We ran PBE+D3 on Sb2Se2Te (space group R-3m, No. 166) (biaxially strained by +2% in the (0001) plane) (remark: without LO-TO splitting) and found that its highest zone-center phonon frequency is 180 cm-1.
We ran optB88-vdW on inverse perovskite lithium barium fluoride (applied [110]–[001] shear of +3%) (remark: without LO-TO splitting) and found that its highest zone-center phonon frequency is 377 cm-1.
We ran GGA-PBE on α-quartz germanium oxide (space group P3_221, No. 154) (remark: without LO-TO splitting) and found that its highest zone-center phonon frequency is 841 cm-1. Experimentally, it has a highest zone-centre phonon of 960 cm⁻¹ (Raman).
When magnesium metatitanate (MgTiO3) (space group P4mm, No. 99) is calculated with r2SCAN+D3(BJ)-ATM (remark: without LO-TO splitting), the highest zone-center phonon frequency is 828 cm-1. Experimentally, MgTiO3 (R-3) has a highest zone-centre phonon of 714 cm⁻¹ (powder, 293 K, Raman spectroscopy).
When Rb3Cl2I (space group P-6m2, No. 187) is calculated with DFT-LDA (remark: without LO-TO splitting), the highest zone-center phonon frequency is 165 cm-1.
We ran revPBE on β-Ge3N4 (space group P63/m) (remark: without LO-TO splitting) and found that its highest zone-center phonon frequency is 849 cm-1. Measurements on Ge3N4 (Fd-3m) find a highest zone-centre phonon of 856 cm⁻¹ (powder, Raman spectroscopy).
When BaSrHfNbO6 (space group Pmmm) is calculated with vdW-DF2 (remark: without LO-TO splitting), the highest zone-center phonon frequency is 703 cm-1.
We ran GGA-PBEsol on ordered Sc0.5In0.5N (space group R-3m, No. 166) (uniaxially strained by -2.25% along [0001], zero transverse strain) (remark: without LO-TO splitting) and found that its highest zone-center phonon frequency is 597 cm-1.
When WMo2 (space group P-3m1, No. 164) is calculated with DFT-LDA (remark: without LO-TO splitting), the highest zone-center phonon frequency is 244 cm-1.
When sodium ferrate (Na2FeO4) (space group Cmcm, No. 63) (biaxially strained by -0.8% in the (001) plane) is calculated with GGA-PBE (remark: without LO-TO splitting), the highest zone-center phonon frequency is 877 cm-1.
When tellurium-I (uniaxially strained by +1.6% along [11-20], zero transverse strain) is calculated with PET-OMAD-S+D3(BJ) (machine-learned potential) (remark: doubtful: it relaxed to a cell whose proportions differ from the given one's by over 8%; without LO-TO splitting), the highest zone-center phonon frequency is 101 cm-1. Experimentally, unstrained Te (P3221) has a highest zone-centre phonon of 141 cm⁻¹ (Raman at room temperature).
When an isolated sheet of indium monosulfide (InS) (in the InSe lattice) is calculated with PET-OMat-S (machine-learned potential) (remark: without LO-TO splitting), the highest zone-center phonon frequency is 245 cm-1.
We ran GGA-PBE on YSc2InN4 (space group P2/m, No. 10) (-1% [001] uniaxial strain) (remark: without LO-TO splitting) and found that its highest zone-center phonon frequency is 599 cm-1.
We ran GGA-PBEsol on SrHfO3 (space group Cmcm) (remark: without LO-TO splitting) and found that its highest zone-center phonon frequency is 822 cm-1.
We ran GGA-PBE on Ag3In (space group Pm-3m) (on the lattice of Mg3In) (remark: without LO-TO splitting) and found that its highest zone-center phonon frequency is 76 cm-1.
We ran PET-MAD-S 1.6 (machine-learned potential) on Ge3S2Se (space group P-3m1) (remark: without LO-TO splitting) and found that its highest zone-center phonon frequency is 230 cm-1.
We ran PET-OMAD-S (machine-learned potential) on Li2TaVSe6 (space group R3, No. 146) (remark: without LO-TO splitting) and found that its highest zone-center phonon frequency is 334 cm-1.
When ordered In0.25Ga0.25Al0.5N (space group P-42m, No. 111) is calculated with optB86b-vdW (remark: without LO-TO splitting), the highest zone-center phonon frequency is 663 cm-1.
When fluorite CdF2 (space group Fm-3m) is calculated with GGA-PBEsol (remark: without LO-TO splitting), the highest zone-center phonon frequency is 303 cm-1. Experiment gives it a highest zone-centre phonon of 315 cm⁻¹ (300 K, Raman scattering).
We ran MACE-MPA-0 (machine-learned potential) on Fe2RhPtB4 (space group Pm) (remark: without LO-TO splitting) and found that its highest zone-center phonon frequency is 612 cm-1.
When In2GaPAs2 (space group I-4m2) is calculated with GGA-PBE (remark: without LO-TO splitting), the highest zone-center phonon frequency is 296 cm-1.
When AuCuFe2Sb2 (space group P-4m2, No. 115) is calculated with MACE-MPA-0 (machine-learned potential) (remark: without LO-TO splitting), the highest zone-center phonon frequency is 182 cm-1.
When KCuF2 (space group P4/mmm, No. 123) is calculated with optB88-vdW (remark: doubtful; without LO-TO splitting), the highest zone-center phonon frequency is 310 cm-1.
We ran GGA-PBE on zincblende indium(III) arsenide (space group F-43m, No. 216) (remark: without LO-TO splitting) and found that its highest zone-center phonon frequency is 200 cm-1. Experimentally, it has a highest zone-centre phonon of 217.4 cm⁻¹ (zincblende, 300 K, polarized micro-Raman).